Computed values

At the r2SCAN meta-GGA level, τ-Ti3Ni20B6 shows a mean atomic volume of 9.8 Å3/atom. Experimentally, Fe2O3 (R-3c) has a volume of 10.09 Å³/atom (diffraction). According to r2SCAN+U, Fe2O3 (C2/c) has a mean atomic volume of 11.1 Å3/atom. According to DFT (PBEsol), Li3NiIr5Zn (Cm) has a mean atomic volume of 13.0 Å3/atom. At the r2SCAN meta-GGA level, TaOBr3 (P2_1/m) shows a mean atomic volume of 30.6 Å3/atom.